{"compound": "rock-salt LaSe", "space_group": "Fm-3m", "expt.": "a = 6.067 Å (NaCl type (B1), powder, synchrotron x-ray diffraction)", "method": "DFT (PBEsol)", "lattice parameter a [Å]": 6.020, "calculated density [g/cm3]": 6.634, "mean distance to the closest neighbouring atom [Å]": 3.010, "minimum atomic pair distance r_min [Å]": 3.010}
{"compound": "kieserite-type MgH2SeO5", "method": "DFT (PBE)", "lattice parameter a [Å]": 6.995, "cell length b [Å]": 8.300, "lattice constant c [Å]": 7.755}
{"compound": "hexagonal titanium aluminide", "space_group": "P-6m2", "system": "W_Ti defect, 1 in every 18 substituted", "method": "DFT (PBEsol)", "lattice parameter a [Å]": 2.845, "lattice constant c [Å]": 4.605, "mean dopant–neighbour distance over the 12 closest atoms [Å]": 2.804, "per-atom volume change ΔV/V0 [%]": -0.394}
{"compound": "cubic AlCuRu", "space_group": "F-43m", "system": "Sn_Al defect, 1 in every 8 substituted", "method": "DFT (PBE)", "lattice parameter a [Å]": 5.711, "mean dopant–neighbour distance over the 4 closest atoms [Å]": 2.534, "per-atom volume change ΔV/V0 [%]": 1.714}
{"compound": "tetragonal ordered In0.5Ga0.5N", "space_group": "I-42d", "system": "Cd_Ga defect, 1 in every 8 substituted", "method": "DFT (r2SCAN)", "lattice parameter a [Å]": 4.788, "lattice constant c [Å]": 9.552, "mean dopant–neighbour distance over the 4 closest atoms [Å]": 2.206, "per-atom volume change ΔV/V0 [%]": 1.991}
{"compound": "CdI2-type iron(II) bromide", "space_group": "P-3m1", "system": "Ag_Fe defect, 11.1% Ag doping", "method": "rev-vdW-DF2", "lattice parameter a [Å]": 3.717, "lattice constant c [Å]": 6.222, "mean dopant–neighbour distance over the 6 closest atoms [Å]": 2.774, "per-atom volume change ΔV/V0 [%]": 2.501}
{"compound": "monoclinic ordered CdS0.25Te0.75", "space_group": "Pm", "method": "DFT (PBEsol)", "lattice parameter a [Å]": 7.312, "cell length b [Å]": 4.462, "lattice constant c [Å]": 7.739, "calculated density [g/cm3]": 5.686, "mean distance to the closest neighbouring atom [Å]": 2.666, "average distance from S to its 4 nearest neighbors [Å]": 2.574}
{"compound": "tetragonal ZnGeSb2", "space_group": "P-4m2", "system": "In_Zn defect, 1 in every 8 substituted", "method": "DFT (PBE)", "lattice parameter a [Å]": 4.376, "lattice constant c [Å]": 5.467, "mean dopant–neighbour distance over the 8 closest atoms [Å]": 3.086, "per-atom volume change ΔV/V0 [%]": 1.294}
{"compound": "Zr4CN3", "space_group": "R-3m", "system": "Hf substituting for Zr (next to 6 N), 6.25% Hf", "method": "DFT (PBE)", "lattice parameter a [Å]": 3.269, "lattice constant c [Å]": 32.03, "mean dopant–neighbour distance over the 6 closest atoms [Å]": 2.264, "per-atom volume change ΔV/V0 [%]": -0.264}
{"compound": "rhombohedral ordered GaP0.5Sb0.5", "space_group": "R3m", "method": "DFT (PBE)", "lattice parameter a [Å]": 4.151, "lattice constant c [Å]": 40.72}
{"compound": "monoclinic ordered Si0.5Ge0.1Sn0.4", "space_group": "Cm", "system": "Sb_Sn defect (next to 2 Ge and 2 Si), 25% Sb doping", "method": "DFT (r2SCAN)", "lattice parameter a [Å]": 21.48, "cell length b [Å]": 4.301, "lattice constant c [Å]": 5.789, "mean dopant–neighbour distance over the 4 closest atoms [Å]": 2.660, "per-atom volume change ΔV/V0 [%]": 0.606}
{"compound": "GeSi5N8", "space_group": "Pm", "method": "DFT (PBE)", "lattice parameter a [Å]": 7.721, "cell length b [Å]": 2.956, "lattice constant c [Å]": 7.745, "calculated density [g/cm3]": 3.518, "mean distance to the closest neighbouring atom [Å]": 1.750, "angle β between the conventional lattice vectors a and c [degrees]": 119.8}
{"compound": "hexagonal NiPd", "space_group": "P-6m2", "method": "DFT (PBEsol)", "lattice parameter a [Å]": 2.656, "lattice constant c [Å]": 4.173}
{"compound": "thallium bismuth telluride", "system": "(11-20)-oriented film, with a thickness of about 11 Å", "method": "DFT (PBEsol)", "lattice parameter a [Å]": 7.795, "cell length b [Å]": 8.122, "mean distance to the closest neighbouring atom [Å]": 3.098, "vertical distance between the top and bottom atoms [Å]": 8.984}
{"compound": "orthorhombic CdAs", "space_group": "Pbca", "expt.": "a = 5.993, b = 7.819, c = 8.011 Å (powder, X-ray diffraction, on the paper's own axes), density 6.63 g/cm³ (orthorhombic)", "method": "DFT (PBEsol)", "lattice parameter a [Å]": 5.951, "cell length b [Å]": 7.797, "lattice constant c [Å]": 8.003, "calculated density [g/cm3]": 6.703, "mean distance to the closest neighbouring atom [Å]": 2.541, "minimum atomic pair distance r_min [Å]": 2.457}
{"compound": "tetragonal MoGeSi", "space_group": "I4mm", "method": "DFT (PBE)", "lattice parameter a [Å]": 3.277, "lattice constant c [Å]": 8.085}
{"compound": "ZnSiN2", "space_group": "P3m1", "method": "DFT (PBEsol)", "lattice parameter a [Å]": 3.041, "lattice constant c [Å]": 5.206}
{"compound": "rhombohedral ordered ZnS0.6Se0.4", "space_group": "R3m", "system": "Ga_Zn defect (site 4 of 5), 20% Ga doping", "method": "DFT (r2SCAN)", "lattice parameter a [Å]": 3.889, "lattice constant c [Å]": 49.62, "mean dopant–neighbour distance over the 4 closest atoms [Å]": 2.562, "per-atom volume change ΔV/V0 [%]": 4.160}
{"compound": "tetragonal Zr3GeO8", "space_group": "I-42m", "system": "vanadium incorporated on the Zr sublattice (4-fold site), 8.33% V doping", "method": "DFT (PBE)", "lattice parameter a [Å]": 5.024, "lattice constant c [Å]": 10.60, "mean dopant–neighbour distance over the 4 closest atoms [Å]": 1.867, "per-atom volume change ΔV/V0 [%]": -0.841}
{"compound": "trigonal MnV2", "space_group": "P-3m1", "system": "Ti_Mn defect, 1 in every 9 substituted", "method": "DFT (PBE)", "lattice parameter a [Å]": 4.078, "lattice constant c [Å]": 2.614, "mean dopant–neighbour distance over the 14 closest atoms [Å]": 2.744, "per-atom volume change ΔV/V0 [%]": 1.884}
{"compound": "HgZn4S5", "space_group": "Cm", "system": "As substituting for S (site 3 of 5), 1 in 15", "method": "DFT (PBEsol)", "lattice parameter a [Å]": 6.655, "cell length b [Å]": 3.842, "lattice constant c [Å]": 16.19, "mean dopant–neighbour distance over the 4 closest atoms [Å]": 2.482, "per-atom volume change ΔV/V0 [%]": 0.675}
{"compound": "KMo2AgC2", "space_group": "P-6m2", "system": "Cu substituting for Ag, 1 in 4", "method": "DFT (PBE)", "lattice parameter a [Å]": 3.156, "lattice constant c [Å]": 10.87, "mean dopant–neighbour distance over the 12 closest atoms [Å]": 3.035, "per-atom volume change ΔV/V0 [%]": -1.292}
{"compound": "orthorhombic InAg3", "space_group": "Cmmm", "system": "Pt_Ag defect (site 2 of 2), 1-in-24 doping, with +0.5% equibiaxial strain parallel to (110)", "method": "DFT (PBEsol)", "lattice parameter a [Å]": 5.787, "cell length b [Å]": 5.881, "lattice constant c [Å]": 4.159, "mean dopant–neighbour distance over the 12 closest atoms [Å]": 2.903, "per-atom volume change ΔV/V0 [%]": -0.619}
{"compound": "trigonal AlNbHfC", "space_group": "P-3m1", "system": "Ga_Al defect, 1 in every 8 substituted", "method": "DFT (PBE)", "lattice parameter a [Å]": 3.202, "lattice constant c [Å]": 14.11, "mean dopant–neighbour distance over the 12 closest atoms [Å]": 3.069, "per-atom volume change ΔV/V0 [%]": -0.121}
{"compound": "rhombohedral Ga2NP", "space_group": "R3m", "method": "DFT (PBE)", "lattice parameter a [Å]": 3.561, "lattice constant c [Å]": 17.66, "calculated density [g/cm3]": 4.737, "mean distance to the closest neighbouring atom [Å]": 2.089, "minimum atomic pair distance r_min [Å]": 1.974}
{"compound": "SnPb3Te4", "space_group": "R3m", "method": "DFT (PBEsol)", "lattice parameter a [Å]": 9.042, "lattice constant c [Å]": 11.07}
{"compound": "CaC2-type lutetium dicarbide", "space_group": "I4/mmm", "expt.": "a = 3.563, c = 5.964 Å (diffraction), density 8.728 g/cm³ (X-ray)", "method": "DFT (PBEsol)", "lattice parameter a [Å]": 3.510, "lattice constant c [Å]": 5.993, "calculated density [g/cm3]": 8.948, "mean distance to the closest neighbouring atom [Å]": 1.652, "minimum atomic pair distance r_min [Å]": 1.306}
{"compound": "trigonal ordered Ge0.125Si0.875", "space_group": "P3m1", "method": "DFT (r2SCAN)", "lattice parameter a [Å]": 3.857, "lattice constant c [Å]": 12.66}
{"compound": "trigonal GeSi3C3Sn", "space_group": "P3m1", "method": "DFT-LDA", "lattice parameter a [Å]": 3.349, "lattice constant c [Å]": 11.33}
{"compound": "hexagonal ordered W0.5Mo0.5N", "space_group": "P63/mmc", "system": "Ta_Mo defect, 1 in every 8 substituted", "method": "DFT (PBE)", "lattice parameter a [Å]": 2.865, "lattice constant c [Å]": 11.52, "mean dopant–neighbour distance over the 6 closest atoms [Å]": 2.240, "per-atom volume change ΔV/V0 [%]": 0.439}
{"compound": "trigonal HgCdSTe", "space_group": "P3m1", "method": "DFT (PBEsol)", "lattice parameter a [Å]": 4.373, "lattice constant c [Å]": 7.171, "calculated density [g/cm3]": 6.609, "mean distance to the closest neighbouring atom [Å]": 2.605, "minimum atomic pair distance r_min [Å]": 2.516}
{"compound": "filled skutterudite Os4EuSb12", "expt.": "a = 9.319 Å (filled skutterudite)", "method": "DFT (PBE)", "lattice parameter a [Å]": 9.433}